NiCo2Si6 [I4/mmm] by SevenNet-l3i5 (machine-learned potential) → volume 13 Å^3/atom
Al6Zn3Nb4Si3 [Pmm2] by GGA-PBEsol → volume 15 Å^3/atom
chalcopyrite InAgSe2 [I-42d] by PET-MAD-S 1.6+D3(BJ) (machine-learned potential) → volume 27 Å^3/atom; vs lab value: volume 27.27 Å³/atom (diffraction)
PdTiSi2 [Pmc21] by GGA-PBEsol → volume 14 Å^3/atom
ordered W0.5Mo0.5N [Imm2] by SevenNet-l3i5 (machine-learned potential) → volume 10 Å^3/atom
ordered Mg0.75Zn0.25O [Pm-3m] by GGA-PBEsol → volume 10 Å^3/atom
Ti2WMoSe4Te3S [Pm] by PBE+D3(BJ) → volume 22 Å^3/atom
CuP2 [P21/c] by GGA-PBE → volume 16 Å^3/atom; vs lab value: volume 16.14 Å³/atom (diffraction)
IrMn3 [P63/mmc] by GGA-PBE → volume 12 Å^3/atom
NaCuSe [P4/nmm] by r2SCAN meta-GGA → volume 19 Å^3/atom; vs lab value: volume 19.11 Å³/atom (diffraction)
Co2CaP2 [I4/mmm] by CHGNet 0.3.0 (machine-learned potential) → volume 14 Å^3/atom
Zr4CN3 [Pm-3m] by GGA-PBEsol → volume 12 Å^3/atom